Simulation summary

crystal; space group; case; functional; remark; result; expt.
V3N5; Cmcm; -; PBEsol; -; "density 4.493 g/cm³; mean distance to the nearest neighbour 1.842 Å; lattice constant a 3.687 Å; lattice constant b 9.420 Å; lattice constant c 9.485 Å; mean distance from the V site to its 6 nearest neighbours 1.952 Å"; -
ordered In1.5Al0.5O3; R3; -2.4% uniaxial deformation along [0001]; PBE; -; "lattice constant a 5.414 Å; lattice constant c 13.91 Å; density 6.596 g/cm³; mean distance to the nearest neighbour 2.012 Å; shortest distance from Al to its first shell of neighbours 1.934 Å; longest distance from Al to its first shell of neighbours 1.997 Å"; -
Co2PSb; P-6m2; -; PET-OMat-S (machine-learned potential); -; volume 15 Å³/atom; -
germanium phosphide (GeP); -; nanosheet, ε_biax = +0.5% in plane; GLLB-SC; -; mean electron mass 0.27 m_e; -
TaSiC2; P63mc; -; PBE; -; lowest optical phonon at the zone centre (negative if imaginary) 65.34 cm⁻¹; -
BeZnSeTe; Pmm2; -; r²SCAN+D3(BJ); -; calculated band gap 1.8 eV; -
LaGaO3; I4/mcm; -; HSE06; -; calculated band gap 4.9 eV; LaGaO3 (Pnma): band gap 4.4 eV
Sn4Ge2HfSiO16; Fmmm; +1.2% shear strain between [001] and [010]; r2SCAN; -; "hole mass (harmonic mean over directions) 1.889 m_e; energy relative to the unstrained cell 0.265 meV/atom; shear stress 0.660 GPa"; -
ordered Mg0.25Zn0.75S; Pmm2; -; PBE; -; volume 21 Å³/atom; -
ZrVF6; I4/mmm; -; BLYP; doubtful: it includes the strain energy of another functional's geometry; energy of formation -3.5 eV/atom; -
neodymium oxybromide (NdOBr); Cmme; +0.75% uniaxial deformation along [100]; PBEsol; doubtful: the gap is so narrow that the bands may be inverted; hole mass (harmonic mean over directions) 8.382 m_e; -
YSc2Al3N6; Cm; -; PBEsol; -; mean electron mass 0.29 m_e; -
AlCu; P-6m2; +2.4% biaxial strain parallel to (0001); vdW-DF2; -; "density of states within about 0.2 eV of the Fermi level 0.304 states/eV per atom; energy relative to the unstrained cell 5.370 meV/atom; mean in-plane stress, positive in tension 2.682 GPa"; -
ScPt3; Pm-3m; same cell size and shape as YPt3; PBEsol; without LO-TO splitting; top optical phonon 188 cm-1; -
HfTi2CN2; P-3m1; -; r2SCAN; -; volume 11 Å³/atom; -
PtCuSn2; P-3m1; +2% biaxial strain in the (0001) plane; PBEsol; -; calculated band gap 0.0 eV; -
CdGeBr6; -; nanosheet; PBEsol; -; electron affinity 5.3 eV; -
ordered Ga0.5Al0.5As; P3m1; -; PBEsol; doubtful; "mean electronic relative permittivity 11.72; long-wavelength refractive index (mean over directions) 3.424"; -
AgNiCu2; P4mm; -; SevenNet-l3i5 (machine-learned potential); -; "elastic constant C44 54.72 GPa; Poisson's ratio (Hill average) 0.366; longitudinal speed of sound in a polycrystal 4.526 km/s; transverse speed of sound in a polycrystal 2.081 km/s; elastic Debye temperature 294.5 K"; -
MnPtS2; C2/m; -; TPSS; doubtful: it includes the strain energy of another functional's geometry; energy of formation -0.3 eV/atom; -
Ni3Fe; C2/m; +0.5% biaxial strain in the (001) plane; EAM (force field); -; volume 11 Å³/atom; unstrained Ni3Fe (Pm-3m): volume 11.14 Å³/atom (diffraction)
TaNb2P3; Cm; +1.5% shear, axes [001] and [010]; PET-OMat-S (machine-learned potential); -; "energy relative to the unstrained cell 2.106 meV/atom; shear stress 2.717 GPa"; -
ordered Sn0.25Ge0.75Te; Pm; (001)-plane biaxial strain: +3%, cell clamped out of plane; rev-vdW-DF2; -; "mean distance to the nearest neighbour 2.816 Å; shortest distance from Te to its first shell of neighbours 2.767 Å; longest distance from Te to its first shell of neighbours 3.470 Å"; -
Pb5S2SeTe2; I4mm; -; optB88-vdW; -; energy of formation -0.6 eV/atom; -
PbZnTe2; P-6m2; at 1 GPa; PBE+D3(BJ); -; "lattice constant a 4.271 Å; lattice constant c 17.36 Å; density 6.389 g/cm³; mean distance to the nearest neighbour 2.774 Å; shortest distance from Te to its first shell of neighbours 2.554 Å; longest distance from Te to its first shell of neighbours 2.993 Å"; -
ordered InTe0.5S0.5; Fmmm; -; r2SCAN; doubtful: the gap is so narrow that the bands may be inverted; mean electron mass 0.55 m_e; -
ordered AlP0.5As0.5; P3m1; -; PBE; without LO-TO splitting; top optical phonon 404 cm-1; -
Li2BiNbO6; R3; +1% biaxial strain in the (10-10) plane; PBE; doubtful; mean electron mass 0.79 m_e; -
CaMg2Sb2; P-3m1; -1% uniaxial strain along [11-20]; HSE06@PBE; -; calculated smallest direct gap 2.055 eV; -
Ge2BiGaS5; P3m1; at 3 GPa; rev-vdW-DF2; -; "lattice constant a 3.752 Å; lattice constant c 14.79 Å; density 5.379 g/cm³; mean distance to the nearest neighbour 2.596 Å; shortest distance from S to its first shell of neighbours 2.416 Å; longest distance from S to its first shell of neighbours 2.951 Å"; -
rock-salt lead selenide; Fm-3m; +1.6% biaxial strain parallel to (001); PBE; -; "density 7.706 g/cm³; mean distance to the nearest neighbour 3.096 Å; shortest distance from Se to its first shell of neighbours 3.096 Å; longest distance from Se to its first shell of neighbours 3.156 Å; strain normal to the (001) plane -0.339 %"; unstrained PbSe (cubic, Fm-3m): density 8.15 g/cm³
K3RbSeS4; R3m; -; PBE; -; volume 32 Å³/atom; -